DFT results

Experimentally, bulk O7 Sr2 V2 (P-1) has a band gap of 2.97 eV (powder, UV-visible absorption edge). We ran PBEsol on the O7 Sr2 V2 (1 1 0) surface [C2/m] (5.9 Å film) and found that its calculated bandgap energy is 3.26 eV. When a sheet of Bi2 Sb2 Sc2 Te9 is calculated with MS1, the ionization potential is 5.19 eV. We ran r2SCAN+rVV10 on a neutral Sc-on-Ga antisite in ScCoNiGa [F-43m] (32-atom cell, from the pure elements) and found that its defect formation energy is 1.11 eV. We ran HSE06 on Ta5Si3 [Fmmm] and found that its density of states within about 0.4 eV of the Fermi energy is 0.286 states/eV per atom. We ran HSE06 on a neutral Ga interstitial in Hf10Ga6C [P-31m] (34-atom cell, from the pure elements) (remark: doubtful: it includes the strain energy of another functional's geometry) and found that its defect formation energy is 1.01 eV. Experimentally, Li2GeF6 (P321) has a volume of 10.48 Å³/atom (diffraction). When trirutile Li₂GeF₆ is calculated with PET-MAD-S 1.6 (machine-learned potential), the volume per atom is 10.1 Å^3/atom. When Ta3 Ti2 Tl3 [Amm2] is calculated with r2SCAN (remark: doubtful: it includes the strain energy of another functional's geometry), the enthalpy of formation is 0.30 eV per atom. When a neutral native Sb interstitial in Hf2 Ni4 Sb4 Zr1 [I4̄2m] (33-atom cell, from the pure elements) is calculated with HSE06 (remark: doubtful: it includes the strain energy of another functional's geometry), the defect formation energy is 2.09 eV. When substitutional Ni on the Cu site in Al3 Cu1 Y2 [P3m1] (1 in 4) is calculated with HSE06, the density of states within about 0.4 eV of the Fermi energy is 0.425 states/eV per atom. We ran rVV10 on substitutional Pb on the Ga site (site 2 of 3) in Ga3 In3 S2 Te4 [Cm] (1 in 9) and found that its energy of substitution is 0.63 eV. We ran r2SCAN+SOC on Ag9 Ga2 Sn16 [I4mm] (middle pair) (remark: doubtful: it includes the strain energy of another functional's geometry) and found that its pair binding energy (negative = bound) is 0.014 eV. We ran PET-OMat-S (machine-learned potential) on substitutional Sn on the Pd site in 1T-PdSe₂ (1 in 9) (remark: doubtful: it includes the strain energy of another functional's geometry) and found that its energy of substitution is 0.13 eV. We ran RS-DDH on substitutional Te on the Cl site (site 2 of 3) in Cl3 N3 Ti1 [P1̄] (1 in 12) and found that its calculated largest energy gap near the Fermi level is 2.344 eV, its calculated gap between the highest occupied and lowest unoccupied levels is 2.344 eV, its net spin magnetic moment per cell is 1 Bohr magnetons and its maximum atom-resolved spin moment is 0.662 Bohr magnetons. When the neutral Ga vacancy in Ag1 Al5 Ga1 [P4/mmm] (28-atom cell, from the pure elements) is calculated with LAK (remark: doubtful: it includes the strain energy of another functional's geometry), the defect formation energy is 0.79 eV. We ran r2SCAN on the Fe5 O8 (1 1 0) surface [C2/m] (9.5 Å film) and found that its workfunction is 5.70 eV. We ran r2SCAN on O6 Ra2 Sb1 Sc1 [Fm3̄m] and found that its calculated bandgap energy is 3.81 eV. When the Al2 Pd2 Zn3 (0 0 1) surface [C2/m] (12.6 Å film) is calculated with PBEsol, the density of states within about 0.2 eV of the Fermi energy is 0.375 states/eV per atom. When the neutral Se vacancy in ordered Cd₀.₅Zn₀.₅S₀.₇₅Se₀.₂₅ [Amm2] (32-atom cell) is calculated with HSE06, the calculated largest energy gap near the Fermi level is 2.091 eV and the calculated gap between the highest occupied and lowest unoccupied levels is 2.091 eV. When the Ga1 La2 Ni2 (0 1 0) surface [C2/c] (5.5 Å film) is calculated with HSE06 (remark: doubtful: it includes the strain energy of another functional's geometry), the surface formation energy is 0.96 J/m^2. We ran HSE06 on As1 C6 P2 Se3 Zr12 [P6̄2m] and found that its density of states within about 0.4 eV of the Fermi energy is 0.294 states/eV per atom and its mixing enthalpy with respect to P6̄m2 Zr₄C₂PSe and P6̄m2 Zr₄C₂AsSe is 2.359 meV/atom. We ran r2SCAN+D3(BJ) on Pb1 S2 Zn1 [P3m1] and found that its lattice parameter a is 3.862 Å and its c-axis length is 15.21 Å. We ran PBEsol+DMFT on a (100) film of PtZn3 (about 8 Å thick, with Co for the outermost Pt) and found that its calculated bandgap energy is 0.00 eV. When neutral antisite Cr on the Ag sublattice in Ag2 Cr3 S8 Ta1 [R3̄m] (28-atom cell, from the pure elements) is calculated with PBEsol, the defect formation energy is 0.04 eV. When the Ba1 La1 N1 O1 (112̄0) surface [R3m] (5.7 Å film) is calculated with TM (remark: doubtful: it includes the strain energy of another functional's geometry), the surface formation energy is 1.21 J/m^2.